Computed values

MgZnO2 in P3m1, (11-20) surface, 8.2 Å film / HSE06+D3(BJ) / E_vac − E_VBM 6.87 eV
rhombohedral Sb2Te3 in No. 166, sheet, 1 layer / DFT-LDA / electron affinity 4.21 eV
orthorhombic SrHfO3 in No. 62, (001) surface, 5.7 Å film / DFT (PBEsol) / calculated VBM–CBM gap 3.26 eV [lab value: SrHfO3 (Pnma): band gap = 6.1 eV (film, spectroscopic ellipsometry)]
trigonal ordered Sn0.5Si0.5C in No. 156 / DFT (PBEsol) / calculated largest energy gap near the Fermi level 1.069 eV / calculated electronic gap between occupied and empty levels 1.069 eV
trigonal InGaAsSb in No. 156, (11-20) surface, 4.4 Å film / DFT (PBE) / E_vac − E_VBM 5.21 eV
open-framework Si (Si24) in No. 63, B_Si center (site 3 of 3), 1 in 36 / GFN1-xTB (tight binding) / calculated largest energy gap near the Fermi level 0.420 eV / calculated electronic gap between occupied and empty levels 0.000 eV [lab value: undoped Si (Si24, orthorhombic, Cmcm): band gap = 1.3 eV (direct, approximate value)]
hcp Mn, (0001) surface, 16.1 Å film / DFT-LDA (remark: doubtful) / workfunction 5.02 eV [lab value: Mn (I-43m): work function = 3.76 eV (photoelectric)]
MnZnOS in P3m1, (11-20) surface, 5.5 Å film / DFT (PBE) / electron affinity 3.93 eV
monoclinic TaSnS2Se2 in No. 6, Cl_S center (next to 2 Sn and 1 Ta), 1 in 8 / optB88-vdW (remark: doubtful: it includes the strain energy of another functional's geometry) / substitution energy -1.09 eV
monoclinic ordered PbSe0.8Te0.2 in No. 12, (100) surface, 18.9 Å film / optB86b-vdW (remark: doubtful: it includes the strain energy of another functional's geometry) / specific surface energy 0.58 J/m^2
KSnAs, (10-10) film, about 7 Å thick, with Bi for the outermost As / DFT (PBEsol) / mean distance to the closest neighbouring atom 2.935 Å / vertical height h between the lowest and highest atoms 6.959 Å / nearest-neighbour distance from a substitution site to the rest of the slab 3.015 Å
TaNbRu2 in P4/mmm, (110) surface, 4.3 Å film / DFT (r2SCAN) / specific surface energy 2.49 J/m^2
trigonal Ga3Al3P2As4 in No. 156, V_Ga[0] center (site 1 of 3), 36-atom cell / DFT (PBEsol) / calculated largest energy gap near the Fermi level 0.402 eV / calculated electronic gap between occupied and empty levels 0.000 eV
InAlO3 in R3c / SevenNet-0+D3(BJ) (machine-learned potential) / average volume per atom 10.3 Å³ per atom
monoclinic LiAg2 in No. 10 / PBE+D3 / N(E) within ~0.2 eV of EF 0.273 states/eV per atom
6H-ZnS in P63mc, (10-10) surface, 7.8 Å film / DFT-LDA (remark: doubtful: it includes the strain energy of another functional's geometry) / specific surface energy 1.05 J/m^2